First-principles data

| formula | space group | case | functional | remark | result | expt. |
|---|---|---|---|---|---|---|
| (010)-oriented CaCdS2O8 surface | Amm2 | 3.5 Å thick | HSE06@PBE | - | calculated band gap 5.09 eV | - |
| In2GaAs2Sb | P3m1 | - | DFT-PBEsol | - | density of states within about 0.4 eV of the Fermi level 0.097 states/eV per atom | - |
| (001)-oriented TaB surface | Fm-3m | 4.6 Å thick | DFT-PBEsol | - | work function 4.67 eV | TaB (Cmcm): work function 2.89 eV |
| LiFeP | P4/nmm | molybdenum replacing iron (MoFe), 1-in-8 replacement | DFT-PBEsol | doubtful | substitution energy 1.21 eV | - |
| Li16Nb2N8O | R-3 | neutral lithium vacancy (VLi) (next to 6 Li, 3 N and 1 O), calculated in a cell of 27 atoms | DFT-PBEsol | - | net spin moment of the cell 0.998 μB; largest spin moment on one atom 0.137 μB | - |
| KFe2As2 | I4/mmm | - | DFT (r2SCAN) | - | density of states within about 0.4 eV of the Fermi level 0.635 states/eV per atom; spin polarisation near the Fermi level -45.95 %; largest spin moment on one atom 1.241 μB | - |
| TiNiSi4 | P4/mmm | (101) surface, 9.5 Å film | DFT-PBEsol | - | density of states within about 0.2 eV of the Fermi level 0.482 states/eV per atom | - |
| GaAl2N3 | Cmc2_1 | - | PET-OMAD-S+D3(BJ) (machine-learned potential) | - | volume 10.6 Å³ per atom | - |
| ZnCd3O4 | Pm-3m | - | DFT-PBE | - | calculated band gap 0.00 eV | ZnCd3O4 (alloy, Fm-3m): optical gap 2.8 eV |
| Pt7PdGeSi7 | Pm | neutral Pt vacancy (site 1 of 7), 32-atom cell, from the pure elements | DFT (r2SCAN) | doubtful: it includes the strain energy of another functional's geometry | formation energy 1.97 eV | - |
| Sn3S4Se2 | - | free-standing 2D crystal | DFT-PBEsol | doubtful | electron affinity 5.12 eV | - |
| Sr2MgB2O6 | C2/m | - | MACE-MPA-0+D3(BJ) (machine-learned potential) | - | volume 11.5 Å³ per atom | volume 11.35 Å³/atom (113 K, diffraction) |
| (010)-oriented Ru2CoNi3Al6 surface | Cmmm | 18.7 Å thick | r2SCAN+rVV10 | - | work function 5.00 eV | - |
| α-MoCl3 | - | - | rev-vdW-DF2 | - | volume 22.1 Å³ per atom | volume 22.22 Å³/atom (diffraction) |
| (11-20)-oriented ZnGeN2 surface | R3m | 4.8 Å thick | DFT (LDA) | - | electron affinity 5.42 eV | - |
| Hg5STe4 | Imm2 | bismuth replacing tellurium (BiTe) (site 1 of 2), 12.5% Bi-doped | DFT-PBEsol | - | lattice constant a 4.421 Å; lattice constant b 22.73 Å; lattice constant c 6.515 Å; mean distance from the doped site to its 4 nearest neighbours 2.822 Å; change in volume per atom 0.419 % | - |
| cubic MnZrF6 | Fm-3m | neutral Mn vacancy, 32-atom cell, from the pure elements | optB88-vdW | doubtful: it includes the strain energy of another functional's geometry | formation energy 5.82 eV | - |
| AlCu | R-3m | neutral aluminum vacancy (VAl), 32-atom host supercell, Al-rich regime | DFT-PBEsol | - | formation energy 1.31 eV | - |
| (110)-oriented Ni surface | Fm-3m | 7.3 Å thick | DFT-PBEsol | - | density of states within about 0.2 eV of the Fermi level 1.777 states/eV per atom; spin polarisation near the Fermi level -82.68 %; largest spin moment on one atom 0.748 μB | - |
| KRbH2 | P4/mmm | - | hybrid DFT (HSE06) | - | calculated widest gap near the Fermi level 3.323 eV; calculated gap between filled and empty levels 3.323 eV | - |
| Ge2SSe | P21/m | sheet, 1 layer | HSE06@PBE | - | calculated band gap 1.83 eV | bulk Ge2SSe (alloy, Pnma): band gap 1.28 eV (optical absorption) |
| (11-20)-oriented In2NP surface | P3m1 | 7.8 Å thick | DFT-PBE | - | ionization potential 5.26 eV | - |
| (100)-oriented Ga4AlP5 surface | I-4 | 17.4 Å thick | DFT (r2SCAN) | doubtful: it includes the strain energy of another functional's geometry | surface energy 1.40 J/m² | - |
| ScSbSTe2 | R3m | - | DFT (LDA) | - | density of states at the Fermi level 0.009 states/eV per atom | - |
| (010)-oriented Sn2PbSi surface | P2_1/m | 6.7 Å thick | DFT (LDA) | doubtful: it includes the strain energy of another functional's geometry | surface energy 0.75 J/m² | - |
| (11-20)-oriented Al4P3As surface | R3m | 9.8 Å thick | DFT-PBEsol | - | ionization potential 5.58 eV | - |
| W2MoGeSi5 | P1 | lead replacing germanium (PbGe), 1-in-4 replacement | MACE-MPA-0 (machine-learned potential) | - | substitution energy 3.31 eV | - |
| TiCrS4 | P2/m | sheet, 2 layers | rev-vdW-DF2 | - | net magnetic moment 0.35 μB per atom | - |
| Re2Ni4GaAl | C2/m | - | PET-OMat-S (machine-learned potential) | without LO-TO splitting | highest zone-center phonon frequency 333 cm⁻¹ | - |
| NiCu2 | - | film, in (111) orientation,, thickness: approx. 13 Å | DFT-PBEsol | - | work function 5.14 eV | - |
| (11-20)-oriented In2PSb surface | P3m1 | 4.4 Å thick | DFT-PBEsol | - | ionization potential 5.25 eV | - |
| Ti2Ni2GeSi | Pmn2_1 | - | SevenNet-l3i5 (machine-learned potential) | - | formation energy -0.79 eV per atom | - |